DFT results

crystal  space group  method  bulk modulus [GPa]  observed
orthorhombic PbCsBr3  -  revPBE  14  bulk modulus = 15.5 GPa
CaTiSiO5  C2/c  BLYP  116  bulk modulus = 131.4 GPa (titanite structure, A2/a, isothermal, high-pressure phase, fit to data above 3.6 GPa, K' fixed at 4, high-pressure X-ray diffraction)
Re2P  Pnma  vdW-DF2  229  bulk modulus = 304 GPa (powder)
monoclinic Cu2GeS3  Cc  r2SCAN+D4  85  -
calcite-type MnCO3  -  rev-vdW-DF2, Reuss's bound, as under hydrostatic pressure  100  bulk modulus = 108 GPa (compression equation of state)
cubic Bi12GeO20  I23  MS2  61  bulk modulus = 63.3 GPa
orthorhombic NaNO2  Imm2  BEEF-vdW  27  bulk modulus = 21.9 GPa (single crystal, X-ray diffraction in a diamond anvil cell)
spinel Cr2CdSe4  Fd-3m  HSEsol  79  bulk modulus = 81 GPa (powder, 300 K, synchrotron XRD in helium)
aragonite-type SrCO3  -  r2SCAN+rVV10, Reuss's bound, as under hydrostatic pressure  65  bulk modulus = 58 GPa (strontianite, isothermal, pressure derivative assumed 4, DAC compression)
CoCO3  R-3c  revTPSS  127  bulk modulus = 125 GPa (calcite structure, powder, 300 K, high-pressure energy-dispersive XRD)
sylvanite AuAgTe4  -  rev-vdW-DF2  37  bulk modulus = 41.1 GPa (low-pressure monoclinic P2/c, single crystal, 300 K, high-pressure XRD)
B1 NaF  -  PBE  45  bulk modulus = 48.53 GPa (NaCl structure, 298 K, from single-crystal elastic constants)
scheelite YLiF4  -  HSE06+D3  90  bulk modulus = 81 GPa (Voigt average of ultrasonic elastic constants)
rock-salt SrTe  Fm-3m  PBEsol, Reuss's bound at 300 K, on the crystal relaxed again in that  34  bulk modulus = 40 GPa
rhombohedral Sb2Te3  R-3m  r2SCAN  21  bulk modulus = 44.8 GPa (single crystal)
rutile TiO2  P42/mnm  r2SCAN+D3  240  bulk modulus = 217.1 GPa (rutile, adiabatic)
rhombohedral K2CaC2O6  R-3m  PBE0, Reuss's bound, as under hydrostatic pressure  41  bulk modulus = 46.9 GPa (single crystal, 295 K, single-crystal and powder synchrotron XRD in a diamond anvil cell)
monoclinic NiNaO2  -  B3LYP, Reuss's bound, as under hydrostatic pressure  114  bulk modulus = 119.6 GPa (monoclinic Jahn-Teller distorted layered, 290 K, high-pressure neutron powder diffraction)
TiOCl  Pmmn  r2SCAN, Reuss's bound, as under hydrostatic pressure  15  bulk modulus = 31 GPa (orthorhombic layered oxyhalide, ambient-pressure phase, 300 K, synchrotron x-ray powder diffraction)
GdFe3(BO3)4  R32  BLYP, Reuss's bound, as under hydrostatic pressure  140  -
cubic V  Im-3m  r2SCAN+D4  197  bulk modulus = 162 GPa
orthorhombic W3Al2O12  Pbcn  BEEF-vdW  59  -
orthorhombic Al2BeO4  Pnma  PBE  213  bulk modulus = 240 GPa (chrysoberyl, single crystal, 298 K, adiabatic)
orthorhombic KCN  Pmmn  B3LYP  15  KCN (cubic, Fm-3m): bulk modulus = 14.3 GPa (single crystal, 298 K, derived from single-crystal elastic constants)